Simulation summary

With HSE06, we obtain for beta-cadmium tellurite [Pnma] a computed band gap of 3.88 eV. As measured, CdTeO3 (phase not stated) has a band gap of 3.9 eV (direct).
Calculations on matlockite-type strontium chlorofluoride [P4/nmm] with HSE06+D3 yield a computed band gap of 7.29 eV.
Calculations on hausmannite (trimanganese tetraoxide) (after r2SCAN+U structural relaxation) with r2SCAN0 yield a computed band gap of 3.82 eV.
Calculations on cubic ruthenium diselenide with HSE06 yield a computed band gap of 1.45 eV. Measurements on RuSe2 (Pa-3) find a band gap of 0.76 eV (single crystal, optical absorption).